Simulation summary

| Compound | Space group | System | Theory | Remark | Result | experiment |
|---|---|---|---|---|---|---|
| SiO2 | #62 | - | evGW0@r2SCAN | - | calculated band gap 8.9 eV | SiO2 (quartz, P3121): band gap 9.0 eV (approximate) |
| NiAl | #12 | - | PET-OMAD-S (machine-learned potential) | - | V/N 12 Å³/atom | NiAl (Pm-3m): volume 11.96 Å³/atom (diffraction) |
| 3R delafossite YCuO2 | - | under biaxial strain of +1% in the (11-20) plane | HSE06 | - | V/N 16 Å³/atom | - |
| NbMoSeTe3 | #156 | - | MS2 | doubtful: it includes the strain energy of another functional's geometry | formation energy from the elements -0.5 eV per atom | - |
| GeO2 | Pa-3 | - | PET-OMat-S (machine-learned potential) | - | V/N 9 Å³/atom | GeO2 (P42/mnm): volume 9.23 Å³/atom (diffraction) |
| CsRbK2BeAs2 | #160 | - | PBEsol | - | V/N 37 Å³/atom | - |
| Hf2Ti2GeSi | P4mm | - | r2SCAN | - | formation energy from the elements -0.8 eV per atom | - |
| Ni2AuZn3 | P4/mmm | - | HSE06 | - | lowest Γ-point phonon frequency excluding acoustic modes (imaginary reported as negative) 51.32 1/cm | - |